Computed values

RbLiThSe3 in Cmcm, #63
functional: HSE06
calculated minimum vertical gap between the valence and conduction bands: 3.19 eV
calculated fundamental gap including spin–orbit effects: 3.11 eV
calculated smallest direct gap including spin–orbit coupling (SOC): 3.18 eV

C10H8Br2Cl2CuN2 in P2_1/c, #14
functional: HSE06
calculated minimum vertical gap between the valence and conduction bands: 3.70 eV

GaSnCl3 in R-3, #148
functional: HSE06
calculated minimum vertical gap between the valence and conduction bands: 3.91 eV
calculated fundamental gap including spin–orbit effects: 3.75 eV
calculated smallest direct gap including spin–orbit coupling (SOC): 3.89 eV

Ba2OsH6 in Fm-3m, #225
functional: GW (G0W0@r2SCAN)
calculated minimum vertical gap between the valence and conduction bands: 3.77 eV
renormalisation factor Z at the valence-band maximum: 0.76
CBM quasiparticle weight Z: 0.82
calculated fundamental gap including spin–orbit effects: 3.26 eV
calculated smallest direct gap including spin–orbit coupling (SOC): 3.57 eV

K4SnBr6 in R-3c, #167
functional: HSE06
calculated minimum vertical gap between the valence and conduction bands: 4.11 eV
calculated fundamental gap including spin–orbit effects: 3.88 eV
calculated smallest direct gap including spin–orbit coupling (SOC): 3.89 eV

ZnB2C8N8 in P-3m1
functional: HSE06
calculated minimum vertical gap between the valence and conduction bands: 7.49 eV
calculated fundamental gap including spin–orbit effects: 7.33 eV

Rb2Pu2ZrSe6 in C2/m, #12
functional: HSE06
calculated minimum vertical gap between the valence and conduction bands: 2.09 eV

KLiBeH4 in P21/m
functional: HSE06
calculated minimum vertical gap between the valence and conduction bands: 6.21 eV
calculated fundamental gap including spin–orbit effects: 6.19 eV

Dy5Ho3N8 in R-3m, #166
functional: HSE06
remark: 4f levels left out
calculated minimum vertical gap between the valence and conduction bands: 0.86 eV

BiS2 in P21
functional: HSE06
calculated minimum vertical gap between the valence and conduction bands: 1.53 eV
calculated fundamental gap including spin–orbit effects: 0.96 eV
calculated smallest direct gap including spin–orbit coupling (SOC): 1.03 eV
experiment: BiS2 (C2/m): optical gap 1.1 eV (at an unstated temperature, by UV-Vis-NIR spectroscopy)

Na2Ni2B12O21 in C2/c, #15
functional: HSE06
calculated minimum vertical gap between the valence and conduction bands: 5.44 eV

RbScVCl6 in P-31c, #163
functional: HSE06
calculated minimum vertical gap between the valence and conduction bands: 3.41 eV

Tl6Br5F in C2/m, #12
functional: r2SCAN+rVV10
calculated minimum vertical gap between the valence and conduction bands: 2.06 eV
calculated fundamental gap including spin–orbit effects: 1.85 eV

disodium rhodizonate (NaC3O3)
functional: HSE06
calculated minimum vertical gap between the valence and conduction bands: 1.61 eV
calculated fundamental gap including spin–orbit effects: 1.42 eV

CuSe2O5 in P2_1/c, #14
functional: HSE06
calculated minimum vertical gap between the valence and conduction bands: 3.93 eV

ScInW2O8 in P-3m1, #164
functional: r2SCAN+U
calculated minimum vertical gap between the valence and conduction bands: 3.71 eV
calculated fundamental gap including spin–orbit effects: 3.56 eV
calculated smallest direct gap including spin–orbit coupling (SOC): 3.64 eV

CaV(CO3)2 in R-3, #148
functional: HSE06
calculated minimum vertical gap between the valence and conduction bands: 3.85 eV

K3PaO4 in P2/c, #13
functional: r2SCAN
calculated minimum vertical gap between the valence and conduction bands: 3.74 eV
calculated fundamental gap including spin–orbit effects: 3.45 eV

KCoCdH6 in P312
functional: HSE06
calculated minimum vertical gap between the valence and conduction bands: 4.12 eV
calculated fundamental gap including spin–orbit effects: 3.38 eV

C14H10CdN6O6 in C2/c, #15
functional: HSE06
calculated minimum vertical gap between the valence and conduction bands: 3.29 eV
calculated fundamental gap including spin–orbit effects: 3.26 eV

Li2Cu2ZrS4 in C2/m, #12
functional: r2SCAN
calculated minimum vertical gap between the valence and conduction bands: 0.32 eV

C15H15F2N3O4S in P-1
functional: HSE06
calculated minimum vertical gap between the valence and conduction bands: 2.93 eV
calculated fundamental gap including spin–orbit effects: 2.91 eV

BaHf2O5 in C2/m, #12
functional: HSE06
calculated minimum vertical gap between the valence and conduction bands: 5.47 eV
calculated fundamental gap including spin–orbit effects: 5.11 eV
calculated smallest direct gap including spin–orbit coupling (SOC): 5.45 eV

CsTaVS5 in P-1, #2
functional: HSE06
calculated minimum vertical gap between the valence and conduction bands: 1.46 eV
calculated fundamental gap including spin–orbit effects: 1.43 eV